Computed values

Compound	Space group	Case	expt.	Method	Remark	Result
Li2CuSb	F-43m	+2% biaxial strain in the (001) plane, other dimensions held	-	HSE06 hybrid DFT	-	calculated smallest direct gap 1.792 eV
BaPt5	P6/mmm	-	-	CHGNet 0.3.0 (machine-learned potential)	-	volume 20.2 Å³ per atom
Cs2SnBr3I3	Fmm2	-2.4% biaxial strain in the (100) plane	-	DFT (PBE)	-	lattice constant a 11.90 Å; lattice constant b 11.43 Å; lattice constant c 11.49 Å; density 4.270 g/cm³; mean distance to the nearest neighbour 3.048 Å; shortest distance from Br to its first shell of neighbours 2.659 Å
Ga4N3P	P3m1	-4.5% biaxial strain in the (10-10) plane, other dimensions held	-	GFN1-xTB (tight binding)	-	energy relative to the unstrained cell 42.79 meV/atom; mean in-plane stress, positive in tension -10.74 GPa
Zr3TaTe8	P2/m	-	-	DFT (PBE)	doubtful: it includes the strain energy of another functional's geometry	formation energy -0.75 eV per atom
scandium mononitride	Fm-3m	at 16 GPa	ScN (rock salt, Fm-3m) at ambient pressure: band gap 1.2 eV (ARPES)	DFT-LDA	-	calculated band gap 0.00 eV
SnSi3C4	P-43m	+1% biaxial strain in the (111) plane, other dimensions held	-	GW (G0W0@PBE)	-	calculated smallest direct gap 2.396 eV
CoIr3Si4	Pm	-	-	PET-OMat-S (machine-learned potential)	-	lowest optical phonon at the zone centre (negative if imaginary) 103.8 cm⁻¹